First-principles data

With HSE06, we obtain for a neutral O monovacancy (next to 1 Nb) in PSN (Amm2, orthorhombic) (30 atoms/cell) a computed largest Eg near the Fermi energy of 1.946 eV and a computed E_gap (HOMO-LUMO) of 0.656 eV. Experimentally, undoped Pb2ScNbO6 (alloy, Pm-3m) has a band gap of 3.2 eV (optical absorption edge). Calculations on neutral Ga on the Ag site (site 2 of 2) in Ag2InGaO4 (P2/m, monoclinic) (32 atoms/cell) with PBEsol (remark: doubtful) yield a computed largest Eg near the Fermi energy of 0.873 eV and a computed E_gap (HOMO-LUMO) of 0.873 eV. With HSE06@PBE, we obtain for 2H-aluminium nitride (ε_biaxial = +0.75%, strain plane (0001)) a computed largest Eg near the Fermi energy of 5.366 eV and a computed E_gap (HOMO-LUMO) of 5.366 eV. When unstrained AlN (2H, P63mc) is measured, the band gap is 6.2 eV (direct). Calculations on a neutral Te monovacancy (site 3 of 4) in Zn3STe2 (P3m1, trigonal) (36 atoms/cell) with HSE06@PBE yield a computed largest Eg near the Fermi energy of 0.962 eV and a computed E_gap (HOMO-LUMO) of 0.962 eV. Calculations on InGa3Al2As6 (P3m1, trigonal) with r²SCAN yield a computed largest Eg near the Fermi energy of 0.460 eV and a computed E_gap (HOMO-LUMO) of 0.460 eV. With PBEsol, we obtain for Nb incorporated on the Ti sublattice (site 3 of 4) in TiSiC2 (P3m1, trigonal) (on 1 of 12 sublattice sites) a computed largest Eg near the Fermi energy of 0.485 eV and a computed E_gap (HOMO-LUMO) of 0.000 eV. Calculations on a neutral Sc-on-In antisite in Sc3In2N5 (Immm) (30-atom cell) with PBEsol yield a computed largest Eg near the Fermi energy of 1.091 eV and a computed E_gap (HOMO-LUMO) of 1.091 eV. With HSE06, we obtain for a neutral S interstitial in sulphotsumoite (Bi3Te2S) (36 atoms/cell) a computed largest Eg near the Fermi energy of 0.239 eV and a computed E_gap (HOMO-LUMO) of 0.239 eV. Calculations on As substituting for S (next to 3 Hf) in HfSnS4 (P-3m1) (1 in 16) with PBE0 yield a computed largest Eg near the Fermi energy of 0.847 eV and a computed E_gap (HOMO-LUMO) of 0.000 eV. Calculations on a neutral N monovacancy (site 8 of 8) in ordered Ge0.5Si2.5N4 (Pm, monoclinic) (28 atoms/cell) with PBEsol yield a computed largest Eg near the Fermi energy of 1.706 eV and a computed E_gap (HOMO-LUMO) of 0.000 eV. Calculations on P incorporated on the Si sublattice (site 9 of 9) in ordered Ge0.1Si0.9 (R3m, rhombohedral) (3.7% P-doped) with vdW-DF-C09 yield a computed largest Eg near the Fermi energy of 0.499 eV and a computed E_gap (HOMO-LUMO) of 0.000 eV. Calculations on Li substituting for Mg in Mg2OsH6 (Fm-3m) (1 in 16) with r²SCAN yield a computed largest Eg near the Fermi energy of 3.651 eV and a computed E_gap (HOMO-LUMO) of 0.000 eV. With PBE0@PBE, we obtain for a neutral Te monovacancy in zinc-blende ZnTe (32 atoms/cell) a computed largest Eg near the Fermi energy of 2.929 eV and a computed E_gap (HOMO-LUMO) of 2.929 eV. Experiment gives undoped ZnTe (F-43m) a band gap of 2.39 eV (2 K). Calculations on a neutral Se monovacancy in lithium aluminum diselenide (R-3m, rhombohedral) (28 atoms/cell) with PBE+D2 yield a computed largest Eg near the Fermi energy of 1.188 eV and a computed E_gap (HOMO-LUMO) of 1.188 eV. As measured, undoped LiAlSe2 (Pna21) has a band gap of 3.6 eV (powder, optical band gap). With LDA, we obtain for Mg incorporated on the In sublattice in ordered In0.5Al0.5Sb (R3m, rhombohedral) (on 1 of 7 sublattice sites) a computed largest Eg near the Fermi energy of 0.216 eV and a computed E_gap (HOMO-LUMO) of 0.000 eV. Calculations on Bi incorporated on the Se sublattice (site 1 of 3) in CdZn5Se3Te3 (P3m1, trigonal) (on 1 of 9 sublattice sites) with PBEsol yield a computed largest Eg near the Fermi energy of 0.260 eV and a computed E_gap (HOMO-LUMO) of 0.000 eV. With r²SCAN, we obtain for a neutral Sr vacancy in SrAlGeH (P3m1) (36-atom cell) a computed largest Eg near the Fermi energy of 1.096 eV and a computed E_gap (HOMO-LUMO) of 0.000 eV. Calculations on neutral Sc on the In site (site 1 of 3) in YSc2In3N6 (Cm, monoclinic) (24 atoms/cell) with HSE06+D3(BJ) yield a computed largest Eg near the Fermi energy of 2.480 eV and a computed E_gap (HOMO-LUMO) of 2.480 eV. Calculations on a neutral Zr monovacancy (8-fold site) in Zr3GeO8 (I-42m, tetragonal) (24 atoms/cell) with HSE06 yield a computed largest Eg near the Fermi energy of 3.858 eV, a computed E_gap (HOMO-LUMO) of 0.173 eV, a net spin magnetic moment per cell of 4 μ_B and a maximum atom-resolved spin moment of 0.637 μ_B. Calculations on ordered Ga0.6Al0.4N (I-4m2, tetragonal) with r²SCAN yield a computed largest Eg near the Fermi energy of 3.063 eV and a computed E_gap (HOMO-LUMO) of 3.063 eV. Experimentally, Ga0.6Al0.4N (alloy, wurtzite, P63mc) has a band gap of 4.22 eV (film, 295 K, optical transmission). Calculations on Cl incorporated on the O sublattice in KBe2BO3F2 (R32, rhombohedral) (on 1 of 12 sublattice sites) with HSE06@PBE yield a computed largest Eg near the Fermi energy of 3.834 eV, a computed E_gap (HOMO-LUMO) of 2.827 eV, a net spin magnetic moment per cell of 1 μ_B and a maximum atom-resolved spin moment of 0.118 μ_B. Experimentally, undoped KBe2BO3F2 (R32) has an optical gap of 8.43 eV (UV absorption edge). With HSE06+D3(BJ), we obtain for a neutral Na vacancy (site 3 of 3) in Na3BiO4 (P2/c) (32-atom cell) (remark: doubtful) a computed largest Eg near the Fermi energy of 1.964 eV. In experiments on undoped Na3BiO4 (monoclinic, P2/c), the band gap is 2.61 eV (powder). With r²SCAN+D3(BJ), we obtain for neutral In on the Ga site in In2GaPAs2 (Imm2, orthorhombic) (30 atoms/cell) a computed largest Eg near the Fermi energy of 0.599 eV and a computed E_gap (HOMO-LUMO) of 0.599 eV. Calculations on CdSnF6 (R-3, rhombohedral) with HSE06@PBE yield a computed largest Eg near the Fermi energy of 5.930 eV and a computed E_gap (HOMO-LUMO) of 5.930 eV.